SnYNa (P63/mmc)
functional: r²SCAN
enthalpy of formation: -0.6 eV atom⁻¹

Hf4La3N8 (R-3m)
functional: r²SCAN
total magnetic moment per atom: 0.0 μB per atom

PbLa6O4(PO4)4 (P-1), (-211) surface, against: InP
functional: band alignment (HSE06, as a correction to r²SCAN)
remark: about 1.1 eV less on a face of like energy
HSE06 valence band offset (hole barrier) from InP: 1.64 eV
HSE06 limiting barrier height from InP at the most stable surface: 1.64 eV

Ni2B (Cmce)
functional: r²SCAN
bulk modulus K: 251 GPa
measured: Ni2B (I4/mcm): bulk modulus 236.8 GPa (powder, high-pressure X-ray diffraction)